Al3Co4Ti2 (No. 164) | PBEsol | lowest Γ-point phonon frequency excluding acoustic modes (imaginary reported as negative) 93.67 cm⁻¹
PbO2 (Pnma) | PBEsol | mean atomic volume 13.4 Å³/atom; vs observed: PbO2 (P42/mnm): volume = 13.88 Å³/atom (diffraction)
SnSr2O2S2 (No. 12) | PBEsol+D3 | mean atomic volume 19.5 Å³/atom
Ni2Ir5Si2Ge2 (No. 156), with the lattice vectors of Co5Ni2Si2Ge2 | r2SCAN | electronic DOS in a window of about ±0.4 eV centered on the Fermi energy 0.524 states/eV per atom
In2Ta3Hf3 (No. 107) | r2SCAN | density 13.41 g/cc | average nearest-neighbour interatomic distance 2.923 Å | unit-cell parameter a 4.936 Å | unit-cell edge length c 13.29 Å | average nearest-neighbor distance at the 9-coordinate Hf site 2.999 Å
ZrRh4Ga3 (R-3m), -1% biaxial strain in the (0001) plane | BEEF-vdW | electronic DOS in a window of about ±0.2 eV centered on the Fermi energy 0.546 states/eV per atom
Ir2Pd3RuSi3 (No. 44) | PBEsol | ΔE_f -0.53 eV per atom
Cd4HgO5 (C2/m), +2.4% biaxial strain in the (001) plane | r2SCAN | distance from Hg to its farthest first-shell neighbor 2.519 Å | strain perpendicular to the (001) plane -2.592 %